First-principles data

## C7H9NO2S (space group P1), +1.5% biaxial strain in the (100) plane
r2SCAN+D3(BJ) results
unit-cell parameter a: 4.960 Å
b lattice parameter: 8.292 Å
lattice parameter c: 9.827 Å
crystal density: 1.484 g/cc
average nearest-neighbour interatomic distance: 1.160 Å
shortest C–neighbor distance in the first coordination shell: 1.081 Å
lab value: C7H9NO2S (P1): a = 5.156, b = 8.325, c = 9.858 Å (single crystal, 295 K, single-crystal X-ray diffraction, on the paper's own axes)

## C16H4Cl4N4 (space group P-1), +0.5% biaxial strain in the (001) plane
HSE06+D3(BJ) results
calculated minimum direct energy gap: 2.370 eV
strain energy per atom: 0.049 meV/atom
mean in-plane stress σ_∥ (positive = tensile): 0.107 GPa